Calculated properties

We ran rSCAN on C15 ScAl2 [Fd-3m, #227] and found that its D(E) averaged from about 0.2 eV below to about 0.2 eV above EF is 0.579 states/eV per atom. We ran HSE06@PBE on CuAu-ordered Ga2PAs ((001) biaxial strain, ε = -0.8%) and found that its theoretical minimum direct band gap is 1.637 eV. In the lab, GaP0.5As0.5 (alloy, F-43m) shows a smallest direct gap of 2.04 eV (polycrystal, 1e+17 carriers per cm³, 300 K, electroreflectance). We ran DFT (PBEsol) on theta-TaN [P-6m2] (+2.4% biaxial strain in the (0001) plane) and found that its softest optical mode frequency at q = 0 (negative if unstable) is 502.7 1/cm. We ran HSE06@PBE on indium phosphide and found that its theoretical electronic band gap is 1.25 eV. Experimentally, InP (F-43m) has a band gap of 1.34 eV (zinc blende, 300 K). We ran DFT (PBEsol) on silicon [C2/m, #12] (ε = +3.6% along [100], all other strain components zero) (remark: doubtful: the gap is so narrow that the bands may be inverted) and found that its electron effective mass is 0.30 m0. Experiment gives unstrained Si (phase not stated) an electron mass of 0.19 m_e (light electrons (smaller of two masses)). When NaNdZr2O6 [Fm-3m, #225] (at 15 gigapascals) is calculated with PET-OMat-S (machine-learned potential), the mean atomic volume is 13.0 A^3/atom. When GaB2N3 [Fmm2, #42] is calculated with rVV10, the ΔHf is -0.84 eV per atom. When Al4P3N [P-43m] is calculated with PET-MAD-S 1.6 (machine-learned potential), the empirically estimated Vickers hardness is 9.403 GPa, the longitudinal wave velocity of the polycrystalline aggregate is 8.548 km/s, the speed of sound (shear waves, polycrystal) is 4.936 km/s and the elastic Debye temperature θD is 629.0 K. When CSi2N4 [P21/m, #11] (uniaxial strain ε = -1% along [010]) is calculated with DFT (PBEsol), the length of lattice vector a is 7.201 Å, the cell length b is 2.729 Å, the lattice constant c is 7.304 Å, the density ρ is 3.297 g/cc, the mean distance to the closest neighbouring atom is 1.573 Å and the shortest Si nearest-neighbour distance is 1.700 Å. We ran DFT (PBE) on Si5Ge3Sn2 [R3m, #160] and found that its D(E) averaged from about 0.2 eV below to about 0.2 eV above EF is 0.060 states/eV per atom. When Ge5Si [Imm2] (+1.5% biaxial strain in the (001) plane, other dimensions held) is calculated with mBJ, the theoretical minimum direct band gap is 1.036 eV. When Ti2W3 [Fmmm] is calculated with EAM (force field), the mean atomic volume is 16.6 A^3/atom. When BaPbTi2O6 [Pmm2] is calculated with DFT (PBE), the mean atomic volume is 14.0 A^3/atom. When rock-salt yttrium monosulfide [Fm-3m, #225] is calculated with SevenNet-l3i5 (machine-learned potential), the K0 is 96 GPa. In experiments on YS (Fm-3m), the bulk modulus is 96.9 GPa (single crystal, sound velocity at 30 MHz). When Hf2TaTiSi4 [Pm, #6] is calculated with r2SCAN+SOC, the D(E) averaged from about 0.2 eV below to about 0.2 eV above EF is 0.391 states/eV per atom. We ran PBE0 on GeZr3O8 [Pmmm, #47] (with the lattice vectors of HfZr3O8) and found that its theoretical electronic band gap is 3.04 eV.